monoclinic MnCo$_4$Sn$_6$ [Cm] by r2SCAN meta-GGA (remark: the magnetic order is undecided) -> net magnetic moment 0.00 μB per atom
D019 Fe3Sn [P63/mmc] by r2SCAN meta-GGA -> net magnetic moment 2.00 μB per atom [measured: net moment = 1.7 μB/atom (at 2 K, by SQUID magnetometry, on a single crystal)]
tetragonal Zn$_2$SnSiP$_4$ [I$\bar{4}$] by r2SCAN meta-GGA -> net magnetic moment 0.00 μB per atom
Y2SiSe [I41/amd] by r2SCAN+rVV10 -> net magnetic moment 0.00 μB per atom
monoclinic CuAs$_2$O$_6$ [C2/m] by r2SCAN+U+rVV10 -> net magnetic moment 0.00 μB per atom
cubic Y$_2$Mn$_2$O$_7$ [Fd$\bar{3}$m] by HSE06 hybrid DFT -> net magnetic moment 0.55 μB per atom [measured: saturation moment per atom = 0.4818 μB (powder, 5 K, magnetization versus field)]
trigonal SrIr$_2$O$_6$ [P$\bar{3}$1m] by r2SCAN meta-GGA (remark: the magnetic order is undecided) -> net magnetic moment 0.00 μB per atom
BaS2 [C2/c] by r2SCAN+rVV10 -> net magnetic moment 0.00 μB per atom